Calculated properties

crystal, space group, system, experiment, theory, remark, result
Ga2O2Se, I4/mmm, -, -, r2SCAN, -, DOS near EF (about ±0.2 eV) 0.185 states/eV per atom
FeCo2Pt, Cm, uniaxial strain ε = +1.5% along [001], -, PBE, -, volume 12.6 Å3/atom
SnMoS2Se2, P3m1, under biaxial strain of -0.8% in the (0001) plane, -, PBE+D3(BJ), "doubtful: the k-mesh, or the interpolation on it, may be too coarse", length of lattice vector c 12.29 Å; density 5.874 g/cc; average nearest-neighbor distance ⟨dNN⟩ 2.548 Å; minimum distance from Sn to its nearest neighbors 2.559 Å; longest Sn bond length in the first coordination shell 2.698 Å; ε⊥ (normal to the (0001) plane) 0.691 %
GeTiO4, Cmmm, -, -, rigid-ion Morse (force field), -, volume 9.9 Å3/atom
InTe, -, sheet, -, revPBE+SOC, -, calculated electronic band gap 1.27 eV
Ag2Hg, P6/mmm, -, -, r2SCAN, doubtful: it includes the strain energy of another functional's geometry, ΔHf 0.09 eV/atom
SnGe2SiO8, Cmm2, -, -, PBE, -, calculated electronic band gap 1.40 eV
In3AlP2As2, Cm, -, -, r2SCAN, doubtful: it includes the strain energy of another functional's geometry, ΔHf -0.45 eV/atom
Hf2TiS3Se3, -, "atomically thin sheet, isotropic in-plane strain of +2%", -, PET-OMat-S+D3(BJ) (machine-learned potential), without LO-TO splitting, ω_max(Γ) 311 cm-1
NbSn3S8, P-6m2, with the lattice vectors of NbMo3S8, -, PBE+D3(BJ), -, average nearest-neighbor distance ⟨dNN⟩ 2.494 Å; mean bond length between the Sn site and its 6 nearest neighbours 2.515 Å
Al2BiBr, Cm, -, -, MACE-MPA-0 (machine-learned potential), doubtful: it includes the strain energy of another functional's geometry, ΔHf -0.14 eV/atom
Ga3AsP2O12, C2, -, -, PBEsol, -, volume 13.2 Å3/atom
copper(II) sulfide (CuS), P42/mmc, at 5 GPa, "CuS (P63/mmc): highest zone-centre phonon 475 cm⁻¹ (film, Raman spectroscopy)", PET-MAD-S 1.6 (machine-learned potential), without LO-TO splitting, ω_max(Γ) 390 cm-1
rock-salt chromium nitride, Fm-3m, -, -, AM05, "not the ground state; doubtful: the average over energy may be far from the value at the Fermi level itself, and can even change the other way", DOS near EF (about ±0.2 eV) 1.307 states/eV per atom
TiTaWVC2, Pm, uniaxial strain ε = +2.25% along [100], -, optB88-vdW, -, DOS near EF (about ±0.4 eV) 0.502 states/eV per atom
BiSbSTe2, -, "atomically thin sheet, isotropic in-plane strain of -0.5%", -, HSE06, -, calculated Eg (direct) 1.496 eV
TiSnS4, Cmmm, -, -, PBEsol, -, density 3.884 g/cc; average nearest-neighbor distance ⟨dNN⟩ 2.424 Å; cell length a 8.276 Å; unit cell dimension b 8.386 Å; length of lattice vector c 3.633 Å; mean bond length between the Ti site and its 6 nearest neighbours 2.408 Å
Ni4GeSi3, Pm, +1.6% biaxial strain in the (001) plane, -, MACE-MPA-0 (machine-learned potential), -, ΔE vs. the undeformed cell 4.340 meV atom⁻¹; half-trace of the in-plane stress tensor (compression negative) 3.387 GPa
ordered Sn0.25Si0.75, P-4m2, -, -, GFN1-xTB (tight binding), without LO-TO splitting, ω_max(Γ) 454 cm-1
Re2Ag, Fmmm, -, -, PBEsol, -, volume 15.5 Å3/atom
ordered In0.5Ga0.5Se, I222, under biaxial strain of +3.6% in the (001) plane, -, PBEsol, -, volume 25.5 Å3/atom
V3Mn, Cmmm, uniaxial strain ε = +2.4% along [001], -, PBE, -, DOS near EF (about ±0.2 eV) 1.013 states/eV per atom; ΔE vs. the undeformed cell 4.310 meV atom⁻¹; uniaxial stress (tension positive) 4.439 GPa
ordered Ti0.5Zr0.5N, P4/mmm, -, -, PBEsol, -, DOS near EF (about ±0.2 eV) 0.401 states/eV per atom; average Fermi velocity 7.531 10⁵ m/s
InBiGaAlSb4, Aem2, -3% biaxial (100) strain at constant perpendicular cell length, -, PET-OMat-S (machine-learned potential), -, ΔE vs. the undeformed cell 17.59 meV atom⁻¹; half-trace of the in-plane stress tensor (compression negative) -2.788 GPa
InGa2P3, P3m1, under biaxial strain of +0.5% in the (0001) plane, -, PBEsol+D3(BJ), -, orientationally averaged effective hole mass (harmonic average) 0.199 m_e; ΔE vs. the undeformed cell 0.572 meV atom⁻¹; half-trace of the in-plane stress tensor (compression negative) 0.863 GPa
Au2Se2Te, -, atomically thin sheet, -, PBE, doubtful, DOS near EF (about ±0.2 eV) 0.587 states/eV per atom
CoFe, Cmmm, +0.75% uniaxial strain along [001], "unstrained CoFe (phase not stated): density 8.3 g/cm³ (Permendur, nominal 50% Co)", PBEsol, -, cell length a 2.775 Å; unit cell dimension b 4.000 Å; length of lattice vector c 3.986 Å; density 8.615 g/cc; average nearest-neighbor distance ⟨dNN⟩ 2.429 Å; minimum distance from Fe to its nearest neighbors 2.429 Å
YAlGa2N4, R3m, -, -, PBEsol, -, orientationally averaged effective hole mass (harmonic average) 0.651 m_e
lead titanate (PbTiO3), P4mm, -, -, HSEsol, -, calculated electronic band gap 2.85 eV
ZrSiC2, R3m, uniaxial strain ε = +1.6% along [0001], -, PBEsol, -, average lateral strain -0.389 %
face-centered cubic iridium, -, at 15 GPa, Ir (Fm-3m) at ambient pressure: volume 14.15 Å³/atom (diffraction), r2SCAN, -, volume 13.8 Å3/atom
In2GaP2Bi, P3m1, -, -, PBEsol, -, volume 27.3 Å3/atom